DFT results

Within PBE, lanthanum copper oxysulfide in #129 (+1.5% (110) biaxial strain) is found to have a V/N of 17 Å^3/atom. As measured, unstrained LaCuOS (P4/nmm) has a volume of 17.00 Å³/atom (diffraction).
Within PET-OMat-S (machine-learned potential), CuVSSe in #25 is found to have a V/N of 20 Å^3/atom.
Within PET-OMat-S+D3(BJ) (machine-learned potential), Al3NAs2 in #156 is found to have a V/N of 18 Å^3/atom.
RuCoNiSi6 in #44 was studied in LDA, where its V/N equals 13 Å^3/atom.
alpha-cristobalite SiO2 in P41212 was studied in PBEsol, where its V/N equals 13 Å^3/atom. In experiments on it, the volume is 14.27 Å³/atom (296 K, diffraction).
CuSn3O4 in #99 (+1% (001) biaxial strain) was studied in rev-vdW-DF2, where its V/N equals 17 Å^3/atom.
hcp Ag in P63/mmc was studied in EAM (force field), where its V/N equals 17 Å^3/atom. Experimentally, it has a volume of 17.81 Å³/atom (diffraction).
Within PET-OMat-S (machine-learned potential), SrCaRuTaO6 in #216 is found to have a V/N of 13 Å^3/atom.
thortveitite-type indium disilicate (+0.75% (100) biaxial strain) was studied in PBE, where its V/N equals 13 Å^3/atom. Experimentally, unstrained In2Si2O7 (C2/m) has a volume of 11.89 Å³/atom (300 K, diffraction).
Within rev-vdW-DF2, Sc2Ge2Te5 in #164 is found to have a V/N of 29 Å^3/atom.
ZnF2 in Pbcn was studied in PBE, where its V/N equals 12 Å^3/atom. As measured, ZnF2 (P42/mnm) has a volume of 11.56 Å³/atom (diffraction).
NbSnS4 in #164 was studied in rev-vdW-DF2, where its V/N equals 21 Å^3/atom.